Formula; Symmetry; Case; Theory; Remark; Result; measured
Li2TaNbO6; R3; -; PBEsol; -; atomic volume 11 Å^3/atom; -
Mg2HgTe3; I-4m2; -; PBEsol; -; direction-averaged hole mass mh (harmonic mean) 0.249 m_e; -
Fe2Pt3Pd3; P4mm; -; PBEsol; -; ΔEf -0.1 eV atom⁻¹; -
CdPbSSe; P3m1; -; HSE06; -; calculated VBM–CBM gap 1.7 eV; -
Mo3WS8; Imm2; -; r2SCAN+rVV10; -; atomic volume 18 Å^3/atom; -
NbWS4; P-6m2; -; rVV10; -; atomic volume 19 Å^3/atom; -
Nb4AsP3; Cm; -; PBEsol; doubtful; density of electronic states g(E) within roughly 0.2 eV on either side of the Fermi level 0.161 states/eV per atom; -
NbCr3C4; Pmmm; on the lattice of VCr3C4; PBE; -; magnetization M 0.3 μ_B/atom; -
Hf3C2; P63/mmc; on the lattice of Ti3C2; PBE; -; "average nearest-neighbor distance 2.140 Å; average Hf-site bond length (first coordination sphere) 2.169 Å"; -
cubic perovskite lead(II) titanate; -; -; LAK; -; atomic volume 13 Å^3/atom; PbTiO3 (P4mm): volume = 12.63 Å³/atom (diffraction)
TaTe2; -; sheet; PBE; -; density of electronic states g(E) within roughly 0.2 eV on either side of the Fermi level 1.000 states/eV per atom; -
TiBiFe2O6; R3; -0.75% uniaxial strain along [0001]; PBEsol; not the ground state; "density of electronic states g(E) within roughly 0.2 eV on either side of the Fermi level 0.579 states/eV per atom; spin polarisation in the vicinity of the Fermi level -98.36 %; maximum atom-resolved spin moment 3.794 μ_B; strain energy 0.281 meV per atom; axial stress under uniaxial loading (tensile positive) -0.871 GPa"; -
CsKO; F-43m; -0.8% biaxial strain in the (111) plane; PBE+D3(BJ); -; atomic volume 26 Å^3/atom; -
VSe2; Pa-3; at 3 GPa; PBEsol; -; maximum atom-resolved spin moment 2.284 μ_B; -
ScAg3C; Pm-3m; -; PBEsol; -; "density of electronic states g(E) within roughly 0.2 eV on either side of the Fermi level 0.828 states/eV per atom; Hill shear modulus 41.83 GPa; Hill Young's modulus EH 113.5 GPa; elastic constant C11 217.4 GPa; elastic constant C12 90.15 GPa; elastic constant C44 31.38 GPa"; -
Co3NiAl4; R3; -; PBE; -; atomic volume 12 Å^3/atom; -
TiMoAl4; Amm2; -; r2SCAN; -; density of electronic states g(E) within roughly 0.2 eV on either side of the Fermi level 0.575 states/eV per atom; -
HAlO2; Pa-3; -; PBEsol; -; bulk elastic modulus 221 GPa; HAlO2 (Pmn21): bulk modulus = 152 GPa (powder, static compression)
Hf3Ti3C4; P3m1; at 8 GPa; r2SCAN; -; "lattice parameter a 3.141 Å; cell parameter along the c axis 15.44 Å; density 9.154 g cm⁻³; average nearest-neighbor distance 2.140 Å; d_min(Hf–first shell) 2.170 Å; d_max from Hf to its first coordination shell 2.299 Å"; -
PbGeF8; C2/m; -; PBE+D3; -; calculated direct band gap 1.924 eV; -
Ag2Cu3AuSn2; Pm; -0.5% biaxial strain in the (001) plane; LDA; -; atomic volume 16 Å^3/atom; -
Mg4TiN4; P-43m; -; revPBE; -; direction-averaged hole mass mh (harmonic mean) 1.329 m_e; -
Hf3Zr3Ti2O16; C2; +1% biaxial strain in the (010) plane; PBE0; -; calculated VBM–CBM gap 5.8 eV; -
ZrPtGe; F-43m; -; LDA; -; bulk elastic modulus 169 GPa; -